Calculated properties

When cubic ytterbium hexaboride (space group Pm-3m) is calculated with r2SCAN0, the computed least direct gap is 0.52 eV. When it is measured, the band gap is 0.32 eV (cubic hexaboride (CsCl-type arrangement), single crystal, 30 K, ARPES with K-dosing and non-parabolic dispersion fits).

We ran r2SCANh on indium monoantimonide (structure from r2SCAN with the rVV10 vdW correction) and found that its computed least direct gap is 0.51 eV. Experiment gives it a band gap of 0.18 eV (zincblende, 298 K).

We ran PBE0 on antifluorite dipotassium monosulfide and found that its computed least direct gap is 4.19 eV.

We ran revPBE on monoclinic ordered Ba$_{0.6}$Sr$_{0.4}$TiO$_3$ (space group C2/m) and found that its computed least direct gap is 1.90 eV. When Ba0.6Sr0.4TiO3 (alloy, Pm-3m) is measured, the smallest direct gap is 3.55 eV (film, optical transmission).

We ran evGW0 on monoclinic Zn$_2$MoO$_4$(TeO$_3$) (space group P2$_1$) (geometry optimized with r2SCAN) and found that its computed least direct gap is 6.15 eV.

When orthorhombic Rb$_2$CuVS$_4$ (space group Fddd) (structure from r2SCAN with the rVV10 vdW correction) is calculated with evGW0, the computed least direct gap is 3.13 eV.

We ran HISS on chalcopyrite CdGeP2 (space group I-42d) (on the r2SCAN structure) and found that its computed least direct gap is 2.09 eV. Experiment gives CdGeP2 (I-42d) a band gap of 1.8 eV.

We ran HSEsol on orthorhombic tetraindium triselenide (space group Pnnm) and found that its computed least direct gap is 0.66 eV. As measured, it has a band gap of 0.65 eV.

We ran LC-ωPBE on NiWO4 (space group P2/c) (on the r2SCAN+U structure) and found that its computed least direct gap is 9.37 eV. When NiWO4 (P2/c) is measured, the smallest direct gap is 3.0 eV (nanostructure, UV-Vis-NIR absorbance).

When monoclinic titanium trisulphide (space group P2$_1$/m) is calculated with r2SCAN, the computed least direct gap is 0.49 eV. Experimentally, it has a band gap of 0.9 eV (77 K, photocurrent spectroscopy).

We ran PBEsol on rhombohedral manganese selenophosphate (space group R-3) and found that its computed least direct gap is 0.88 eV. When it is measured, the optical gap is 2.27 eV (at an unstated temperature, by optical absorption).

We ran G0W0@r2SCAN, plus r2SCAN's shift by spin-orbit coupling on CsCl-type thallium monochloride (structure from r2SCAN with the rVV10 vdW correction) and found that its computed least direct gap is 3.45 eV. Measurements on it find a smallest direct gap of 3.41 eV (CsCl structure, 4.2 K, X6+ to X6-).